Simulation summary

We ran HSE06 on Y2ScN3 (space group P-3m1) and found that its calculated VBM–CBM gap is 1.0 eV.
When Yb3AsN (space group Pnma) is calculated with r²SCAN, the enthalpy of formation is -1.3 eV atom⁻¹.
We ran PBEsol on LiZr3NiPt2AlSn2 (space group Imm2) and found that its ρ_calc is 9.04 g/cc and its energy above the convex hull of competing phases is 32 meV per atom.
When Fe9Ga4Te3 (space group P63/m) is calculated with a learned potential, on a structure that the potential relaxed and DFT didn't, the volume after relaxation with a machine-learning interatomic potential instead of DFT is 16.00 Å³ per atom, the E_f (MLIP energy and geometry, not DFT-relaxed) is 0.024 eV atom⁻¹ and the MLIP energy above competing phases (MLIP-relaxed structure, no DFT relaxation) is 225 meV per atom.
We ran r²SCAN on Ni8Zn3GeSi12 (space group P1) and found that its magnetic moment is 0.0 Bohr magnetons per atom.
When Tb6InSi2(1 0 1) (space group Immm) is calculated with r²SCAN, the WF is 3.7 eV.
When Pd2AuAl (space group P4/mbm) is calculated with r²SCAN, the incompressibility is 166 GPa.
We ran r²SCAN on orthorhombic antiperovskite Sr3SiO and found that its magnetic moment is 0.0 Bohr magnetons per atom.
When BiVO4 (space group P-4) is calculated with r²SCAN, the volume per atom is 13 Å³ per atom. Experimentally, BiVO4 (Pbcn) has a volume of 13.44 Å³/atom (diffraction).
We ran r²SCAN on RbCu2Al3O6 (space group R-3m) and found that its calculated VBM–CBM gap is 1.8 eV.
We ran r²SCAN on CsLaIr4Si4 (space group P4/nmm) and found that its shear modulus is 41 GPa and its Young's modulus is 104 GPa.
We ran r2SCAN+rVV10 on Ba2MgSe3 (space group Pnma) and found that its ρ_calc is 4.84 g/cc, its energy above the convex hull of competing phases is -9 meV per atom and its cohesive energy per atom is 4.48 eV atom⁻¹.